First-principles data

ZrTiN2 [Cm] was studied in PET-OMat-S (machine-learned potential), where its volume equals 11.0 Å³ per atom.
Within GGA-PBEsol, orthorhombic perovskite cadmium metastannate is found to have a volume of 12.1 Å³ per atom.
Within r²SCAN, Hf2WMo3N6 [P3m1] (+1.6% uniaxial strain along [0001]) is found to have a volume of 10.7 Å³ per atom.
Within PET-MAD-S 1.6 (machine-learned potential), Ga5P2As3 [R3m] is found to have a volume of 21.7 Å³ per atom.
Within GGA-PBE, Ag2InSn [P-6m2] is found to have a volume of 22.2 Å³ per atom.
Within CHGNet 0.3.0 (machine-learned potential), HfTa4C2N3 [R3m] (at a pressure of 8 GPa) is found to have a volume of 10.9 Å³ per atom.
Within SevenNet-l3i5 (machine-learned potential), BaCaRu2O6 [P4/mmm] (at 10 GPa) is found to have a volume of 11.8 Å³ per atom.
4H-carborundum (uniaxial strain ∥ [0001]: +1%) was studied in r²SCAN, where its volume equals 10.4 Å³ per atom. Experimentally, unstrained SiC (R3m) has a volume of 10.33 Å³/atom (diffraction).
MgGaAlO4 [Imma] (uniaxial strain ∥ [100]: -2.4%) was studied in PET-OMAD-S (machine-learned potential), where its volume equals 9.9 Å³ per atom.
BiRuO3 [R3c] was studied in GGA-PBE, where its volume equals 12.4 Å³ per atom.
Within rev-vdW-DF2, AuFeOS [R3m] is found to have a volume of 14.7 Å³ per atom.
HgCuAs [P4/nmm] (at 6 GPa) was studied in PET-MAD-S 1.6 (machine-learned potential), where its volume equals 17.3 Å³ per atom.
TiHfCN [P4/mmm] (uniaxial strain ∥ [001]: +1.6%) was studied in GGA-PBEsol, where its volume equals 11.0 Å³ per atom.
HfZn [Pm-3m] was studied in r²SCAN, where its volume equals 17.7 Å³ per atom.
In2PAs [P3m1] was studied in GFN1-xTB (tight binding), where its volume equals 27.2 Å³ per atom.
Zn5Se4Te [I-4m2] (+1% (100) biaxial strain) was studied in GGA-PBE, where its volume equals 25.1 Å³ per atom.
Within DFT-LDA, PbZn2Se3 [Immm] is found to have a volume of 21.6 Å³ per atom.
Within GGA-PBEsol, Pb3SeTe2 [P3m1] is found to have a volume of 40.7 Å³ per atom.
rock salt tin monotelluride [Fm-3m] was studied in GGA-PBE, where its volume equals 33.2 Å³ per atom. As measured, it has a volume of 31.55 Å³/atom (diffraction).
Sc5SbSe2Te7 [P3m1] was studied in rVV10, where its volume equals 29.7 Å³ per atom.
andalusite (Al2SiO5) (-2.25% (001) biaxial strain) was studied in GGA-PBE, where its volume equals 10.7 Å³ per atom. Measurements on unstrained Al2SiO5 (Pnnm) find a volume of 10.71 Å³/atom (295 K, diffraction).
AgYOS [Pmm2] was studied in GGA-PBE, where its volume equals 19.0 Å³ per atom.
Ta3VO10 [P-4] was studied in GGA-PBEsol, where its volume equals 13.6 Å³ per atom.
RbKAu2 [Fm-3m] (at a pressure of 2 GPa) was studied in GGA-PBEsol, where its volume equals 28.2 Å³ per atom.
IrCo2Ni [P3m1] was studied in GGA-PBE, where its volume equals 12.1 Å³ per atom.
Within PBE+D3(BJ), Cd2SeTe [R3m] (+2% (0001) biaxial strain) is found to have a volume of 32.7 Å³ per atom.
In3NP2 [P3m1] was studied in r²SCAN, where its volume equals 22.2 Å³ per atom.
Sc5InN6 [P-3m1] was studied in MACE-MPA-0 (machine-learned potential), where its volume equals 11.8 Å³ per atom.
Pb2SnTiO6 [P4mm] (relaxed from the Cm phase) was studied in LDA+U, where its volume equals 12.9 Å³ per atom.
simple cubic elemental silicon (initial space group: Pm-3m) was studied in rev-vdW-DF2, where its volume equals 16.4 Å³ per atom. Experimentally, Si (Fd-3m) has a volume of 20.02 Å³/atom (diffraction).
MgZnO2 [R-3m] was studied in rigid-ion Morse (force field), where its volume equals 9.3 Å³ per atom.
BaZrIn6 [P4/mmm] was studied in PET-MAD-S 1.6 (machine-learned potential), where its volume equals 26.1 Å³ per atom.